First-principles data

Within r2SCAN+rVV10, a neutral platinum antisite on the silver site (Pt_Ag) in MnPt2Ag (P4/mmm, no. 123) (simulation box of 32 atoms) is found to have a D(E) averaged from about 0.4 eV below to about 0.4 eV above EF of 0.483 states/eV per atom, a total spin moment per cell of 0.000 μB and a maximum atom-resolved spin moment of 4.087 μB.
SrAg9Zn3 (P-1, no. 2) was studied in HSEsol, where its D(E) averaged from about 0.4 eV below to about 0.4 eV above EF equals 0.295 states/eV per atom.
Arsenic substituting for platinum (As_Pt) in L12 PtCu3 (sublattice concentration 1/8) was studied in r2SCAN+SOC, where its D(E) averaged from about 0.4 eV below to about 0.4 eV above EF equals 0.339 states/eV per atom.
MgSc5Cu4Ni2 (Cm, no. 8) was studied in r2SCAN+rVV10, where its D(E) averaged from about 0.4 eV below to about 0.4 eV above EF equals 0.634 states/eV per atom.
Within r2SCAN, CeRuSi3 (I4mm) is found to have a D(E) averaged from about 0.4 eV below to about 0.4 eV above EF of 1.250 states/eV per atom.
MnCo2Ge (Fm-3m) was studied in SCAN+rVV10, where its D(E) averaged from about 0.4 eV below to about 0.4 eV above EF equals 0.364 states/eV per atom, its electron spin polarization in an energy window around EF equals 68.12 % and its maximum atom-resolved spin moment equals 3.188 μB. Measurements on it find an ordered moment of 3.25 μB (for Mn, XMCD).
NbW2S5Te (Cm, no. 8) was studied in HSE06+D3(BJ), where its D(E) averaged from about 0.4 eV below to about 0.4 eV above EF equals 0.277 states/eV per atom.
Within r2SCAN, Zr4Pd2Bi5Sb (Fmm2, no. 42) is found to have a D(E) averaged from about 0.4 eV below to about 0.4 eV above EF of 0.538 states/eV per atom and a formation energy referenced to the P-4m2 phases of Zr2PdSb3 and Zr2PdBi3 of 10.15 meV/atom.
Within r2SCAN, lutetium substituting for scandium (Lu_Sc) in Sc3Ir2Ga3 (P31m, no. 157) (sublattice concentration 1/9) is found to have a D(E) averaged from about 0.4 eV below to about 0.4 eV above EF of 0.563 states/eV per atom.
Mo3VS6Se2 (P3m1, no. 156) was studied in rVV10, where its D(E) averaged from about 0.4 eV below to about 0.4 eV above EF equals 0.173 states/eV per atom, its electron spin polarization in an energy window around EF equals -31.43 % and its maximum atom-resolved spin moment equals 0.762 μB.
Within N12-SX, antimony substituting for selenium (Sb_Se) (site 4 of 6) in a sheet of PdZrWSe6 (sublattice concentration 1/18) is found to have a D(E) averaged from about 0.4 eV below to about 0.4 eV above EF of 0.186 states/eV per atom.
Within TASK, BaNbNiAs2 (I-4m2) is found to have a D(E) averaged from about 0.4 eV below to about 0.4 eV above EF of 0.577 states/eV per atom.